Task: estimate the LDA result for a sheet of MnPS3 in C2/m (1 layer) (remark: not the ground state).
Answer: largest spin moment on one atom 4.196 μB

Task: estimate the LDA+U result for MnC₂O₆ in #14.
Answer: largest spin moment on one atom 3.239 μB

Q: What does HSE06 give for ordered W₀.₅Mo₀.₅VO₅ in #81?
A: The largest spin moment on one atom is 0.988 μB.

Q: What does PBE give for a (110) surface slab of HfCoSi (about 8 Å thick (on the ordered crystal's own axes), with Fe for the outermost Co)?
A: The largest spin moment on one atom is 1.050 μB.

Task: estimate the PBE result for the (110) surface of TiTaO4 in I41md (7.1 Å film).
Answer: largest spin moment on one atom 0.100 μB

Task: estimate the r2SCAN result for Cs₂MnF₆ in #225.
Answer: largest spin moment on one atom 2.773 μB

Q: What does PBEsol give for a W_Cr center in Rb₃Cr₂Cl₉ in #194 (1 in 4)?
A: The largest spin moment on one atom is 2.546 μB.

Task: estimate the RPBE result for MgMnRh₄O₈ in #216.
Answer: largest spin moment on one atom 3.824 μB

Task: estimate the PBE result for a neutral V_S center in Hf₃SSe₅ in #156 (63-atom cell).
Answer: largest spin moment on one atom 0.000 μB

Q: What does LDA give for CoCrS2Br2 in Pmm2?
A: The largest spin moment on one atom is 2.699 μB.

Task: estimate the PBE result for a sheet of Cr2BrCl5.
Answer: largest spin moment on one atom 3.110 μB

Task: estimate the LDA (VWN)+U result for a sheet of NiClI in R3m (1 layer).
Answer: largest spin moment on one atom 1.609 μB

Q: What does LDA give for the (001) surface plane of NiWO₄ in #13 (9.7 Å film)?
A: The largest spin moment on one atom is 1.471 μB.

Q: What does PBE give for a (110) surface slab of BeFeNiSi (about 8 Å thick, with Zn for the outermost Be) (remark: doubtful)?
A: The largest spin moment on one atom is 1.075 μB.

Q: What does rSCAN give for KMnO₂ in #62?
A: The largest spin moment on one atom is 3.549 μB.

Q: What does PBEsol give for a N_O center (next to 2 Mg and 4 Zn) in Mg₂ZnO₃ in #139 (under +0.75% of biaxial strain in the (001) plane, 6.67% N)?
A: The largest spin moment on one atom is 0.271 μB.

Q: What does r2SCAN give for CaCuF₄ in #140?
A: The largest spin moment on one atom is 0.757 μB.

Task: estimate the PBE result for a N_O center (site 3 of 3) in Ta₂O₅ in #65 (5% N) (remark: doubtful).
Answer: largest spin moment on one atom 0.465 μB

Task: estimate the PBEsol+D3 result for a 2D sheet of tolbachite (CuCl₂) in #12 (1 layer).
Answer: largest spin moment on one atom 0.487 μB

Task: estimate the SCAN result for the (001) surface plane of naquite (FeSi) (8.8 Å film).
Answer: largest spin moment on one atom 2.527 μB

As measured, BiFeO3 (R3c) has an ordered moment of 4.11 μB (rhombohedrally distorted perovskite, single crystal, for Fe).
Task: estimate the PBEsol result for rhombohedral BiFeO₃.
Answer: largest spin moment on one atom 3.389 μB

Task: estimate the vdW-DF-cx result for ScBiFe₂O₆ in #146 (remark: not the ground state).
Answer: largest spin moment on one atom 4.005 μB

Q: What does LDA give for a sheet of CuSiO3 in Pmma (1 layer) (remark: not the ground state)?
A: The largest spin moment on one atom is 0.569 μB.

Q: What does PBE0 give for LaBi₂FeO₆ in #146?
A: The largest spin moment on one atom is 4.192 μB.

Task: estimate the r2SCAN result for Cs₂MnH₃F₃ in #42.
Answer: largest spin moment on one atom 2.866 μB

Task: estimate the PBEsol result for thiospinel FeSc₂S₄.
Answer: largest spin moment on one atom 3.271 μB

Q: What does PBEsol0 give for TiVO₄ in #11?
A: The largest spin moment on one atom is 0.996 μB.

Task: estimate the PBEsol result for the (010) surface of CrTaO4 in Cmmm (9.8 Å film) (remark: doubtful: differences from other cells or methods may come from unequal k-meshes, smearings or other settings).
Answer: largest spin moment on one atom 2.312 μB

Q: What does HSE06 give for Ge₆Si₆SeN₁₅ in #146 (remark: doubtful)?
A: The largest spin moment on one atom is 0.000 μB.

Task: estimate the PBEsol result for a C_N center (site 1 of 2) in beta-Si₃N₄ (1 in 16).
Answer: largest spin moment on one atom 0.349 μB

Task: estimate the HSE06 result for a 2D sheet of CdCoBr₄.
Answer: largest spin moment on one atom 2.687 μB

Experimentally, ZnCr2Se4 (Fd-3m) has an ordered moment of 3 μB (for Cr, 4.2 K).
Task: estimate the RPBE result for spinel ZnCr₂Se₄.
Answer: largest spin moment on one atom 2.865 μB